First-principles data

Crystal & Space group & System & Functional & Theoretical VBM–CBM gap [eV] & measured \\
\hline
CoTe2 & P-3m1 & - & HSEsol+SOC & 0.0 & CoTe2 (Pnnm): band gap = 0 eV (a metal, no gap) \\
orthorhombic YIn₂Ga₂N₅ & Imm2, orthorhombic & at the lattice parameters of ScIn₂Ga₂N₅ & HSE06 & 1.7 & - \\
triclinic ZnCdSn₂P₃As & P1, triclinic & - & r2SCAN+rVV10 & 0.8 & - \\
wurtzite CdSe & - & - & DD-RSH-CAM & 1.7 & band gap = 1.74 eV (300 K) \\
orthorhombic Ta₂Nb₂AsSb₃ & Pmm2, orthorhombic & - & HSE06 & 0.0 & - \\
monoclinic SnSi₂Ge & Cm, monoclinic & - & HSE06 & 0.4 & - \\
cubic SnS₂ & Fd3̄m, cubic & +3.6% shear, axes [001] and [110] & HSE06 & 2.0 & unstrained SnS2 (berndtite, P-3m1): band gap = 2.1 eV \\
triclinic Au₄Sn₂Se₃STe₂ & P1, triclinic & at the lattice parameters of Ag₄Sn₂Se₃STe₂ & PBEsol+D3(BJ)+U & 0.6 & - \\
tetragonal IrB & I4₁md, tetragonal & - & HSE06 & 0.0 & - \\
orthorhombic PbSiO₄ & P222₁, orthorhombic & - & r2SCAN & 1.9 & - \\
cubic Al₃Sn & Pm3̄m, cubic & - & vdW-DF2 & 0.0 & - \\
tetragonal InAl₂PAs₂ & I4̄m2, tetragonal & uniaxial strain ε = -2% along [110] & r2SCAN & 1.5 & - \\
tetragonal BaLaS₂F & P4/nmm, tetragonal & (100) in-plane biaxial strain of +1%, no out-of-plane cell relaxation & HSE06 & 1.4 & - \\
CdInPSe & R3m & - & HISS & 1.8 & - \\
Cd4SSeTe2 & P-42m & +2.25% shear strain between [001] and [100] & PBE0 & 1.8 & - \\
KHBrI & Pm & - & PBEsol+D3(BJ) & 3.8 & - \\
Cd5S4Se & Imm2 & - & HSE06 & 1.9 & - \\
cubic TlAt & Fm3̄m, cubic & - & HSE06 & 2.3 & - \\
cubic Cs₂LiAlCl₆ & Fm3̄m, cubic & P = 0.5 GPa & r2SCAN & 4.7 & - \\
rhombohedral Hg₅SSeTe₃ & R3m, rhombohedral & - & SCAN+rVV10 & 0.0 & - \\
rhombohedral In₆GaP₄As₃ & R3m, rhombohedral & - & HSE06 & 0.8 & - \\
tetragonal HfTiGe₂O₈ & I4̄, tetragonal & P = 2 GPa & LDA & 2.7 & - \\
rhombohedral K₂BaW₂O₈ & R3̄m, rhombohedral & - & r2SCAN & 5.6 & - \\
triclinic Li₂CdGeSe₂S₂ & P1, triclinic & - & M06 & 3.9 & - \\
ScLaCuGa & F-43m & - & HSE06 & 0.0 & - \\
trigonal Al₂In₃Ga₃N₈ & P3m1, trigonal & - & HSE06 & 1.4 & - \\
rhombohedral MgCdSe₂ & R3m, rhombohedral & uniaxial strain ε = -3.6% along [0001] & GLLB-SC & 2.6 & - \\
tetragonal V₂Co & I4/mcm, tetragonal & - & optB88-vdW & 0.0 & - \\
PdAgO2 & C2/m & - & HSE06 & 1.4 & - \\
monoclinic Zn₂As₂O₇ & C2/m, monoclinic & at the lattice parameters of Mn₂As₂O₇ & HSE06 & 4.0 & - \\
tetragonal AgBSnO₄ & I4̄, tetragonal & - & evGW0@PBEsol & 2.8 & - \\
Cu3Au-type Pt₃Cd & - & (001) in-plane biaxial strain of +1.6%, no out-of-plane cell relaxation & WC & 0.0 & - \\